Computed values

Formula; Space group; Case; Functional; Remark; Result; experiment
Mg2Hg4S3Se3; P3m1; -; HSE06; -; theoretical band gap 0.61 eV; -
GeSnPCl; R3m; -; PET-OMat-S (machine-learned potential); doubtful: it relaxed to a cell whose proportions differ from the given one's by over 8%; bulk modulus 19 GPa; -
Pb2BiTaO6; Amm2; -; r²SCAN; -; volume 16.9 Å³/atom; -
orthorhombic Ag₃Cl₂Br; Immm; -; PET-OMat-S (machine-learned potential); -; formation energy -0.52 eV/atom; -
hexagonal intermetallic Mg₄NiCu; P6₂22; -; PBE; -; magnetic moment 0.00 μB/atom; -
B2Te5; I4/m; -; PBEsol; -; electron effective mass 0.33 m_e; -
monoclinic VCr₂As₂I₂; C2/m; +2% (001) biaxial strain; SevenNet-0 (machine-learned potential); -; volume 23.8 Å³/atom; -
Hg2ZnTe3; C2; +1% uniaxial strain along [001]; PBEsol; -; "energy relative to the unstrained cell 0.369 meV/atom; uniaxial stress, positive in tension 0.422 GPa"; -
δ-WN; P6̄m2; -0.5% (112̄0) biaxial strain; SCAN; -; volume 10.0 Å³/atom; unstrained WN (P-6m2): volume = 10.23 Å³/atom (diffraction)
NbWSe4; -; sheet, +1.5% biaxial strain in its plane; PBEsol; -; "density of states within about 0.2 eV of the Fermi level 0.542 states/eV per atom; energy relative to the unstrained cell 5.045 meV/atom; mean in-plane stress, positive in tension 1.832 N/m"; -
Hf2ZrSnO8; Pmm2; on the lattice of Hf2ZrTiO8; PBEsol; -; theoretical band gap 2.73 eV; -
tetragonal magnesium cadmium zinc oxide (Mg₂CdZnO₄); P4/mmm; -1% (100) biaxial strain; PW91; without LO-TO splitting; highest zone-center phonon 570 cm-1; -
InBAsSb; Pmm2; -; MACE-MPA-0 (machine-learned potential); doubtful: the cell is unstable against strain in DFT; bulk modulus 56 GPa; -
trigonal intermetallic Al₂Cu; P3̄m1; -; PBEsol; -; "density of states within about 0.2 eV of the Fermi level 0.245 states/eV per atom; mean Fermi velocity 10.07 10⁵ m/s"; -
orthorhombic barium strontium titanium oxide (Ba₂SrTi₃O₉); Cmmm; at a pressure of 5 GPa; PBEsol; -; "lattice constant a 5.543 Å; lattice constant b 16.61 Å; lattice constant c 3.915 Å; density 5.988 g/cm³; mean distance to the nearest neighbour 2.113 Å; shortest distance from Ti to its first shell of neighbours 1.945 Å"; -
cubic praseodymium indium nitride (Pr₃InN); Pm3̄m; -; RPBE; -; "density of states within about 0.2 eV of the Fermi level 4.031 states/eV per atom; spin polarisation near the Fermi level 89.16 %; largest spin moment on one atom 2.573 μB"; -
orthorhombic Pb₃GeSn₂; Imm2; +4.5% (010) biaxial strain, out-of-plane dimension fixed; r²SCAN; -; "mean distance to the nearest neighbour 2.888 Å; shortest distance from Sn to its first shell of neighbours 2.996 Å; longest distance from Sn to its first shell of neighbours 3.014 Å"; -
CsYTi2O6; P4/mmm; -; PBE; -; "lattice constant a 3.993 Å; lattice constant c 7.808 Å; density 5.518 g/cm³; mean distance to the nearest neighbour 2.118 Å; shortest distance from O to its first shell of neighbours 1.906 Å; longest distance from O to its first shell of neighbours 2.015 Å"; -
rhombohedral sodium lithium bismuth oxide (NaLiBi₂O₆); R3; -; HSE06@PBE; -; theoretical smallest direct gap 2.645 eV; -
trigonal GeSi₂; P3m1; -2.4% (112̄0) biaxial strain, out-of-plane dimension fixed; PET-OMAD-S (machine-learned potential); without LO-TO splitting; highest zone-center phonon 508 cm-1; -
tetragonal CdGeS₂; I4/mcm; +1.2% (001) biaxial strain; revTPSS; doubtful: it includes the strain energy of another functional's geometry; energy relative to the unstrained cell -0.542 meV/atom; -
K2MoCl3Br3; R3m; -0.75% uniaxial strain along [0001]; PBE; -; mean transverse strain 0.211 %; -
monoclinic SiSe₂; C2; -; PBE+D3; -; formation energy -0.24 eV/atom; SiSe2 (phase not stated): formation enthalpy = -177.6 kJ/mol (single crystal, 298.15 K, fluorine combustion calorimetry)
trigonal SnTiS₃Se; P3m1; -3% (0001) biaxial strain; LDA; -; volume 19.6 Å³/atom; -